DFT results

## h-BN in P63/mmc
DFT-LDA results
volume: 8.6 Å³/atom
lab value: volume = 9.04 Å³/atom (diffraction)

## SnSe in P63/mmc
DFT-LDA results
volume: 25.6 Å³/atom
lab value: SnSe (Fm-3m): volume = 27.27 Å³/atom (diffraction)